{"formula": "Cu2TeS4", "case": "two-dimensional (2D) nanosheet", "xc": "GLLB-SC", "computed E_gap [eV]": 1.43}
{"formula": "tetragonal Mn3Ga", "xc": "LDA", "DOS within ~0.2 eV of EF [states/eV per atom]": 1.053, "average Fermi velocity [10⁵ m/s]": 2.443, "spin polarization near the Fermi level [%]": -41.19, "max. atomic spin moment ms [μB]": 2.253, "measured": "ordered moment 3 μB (powder, for Mn, neutron diffraction)"}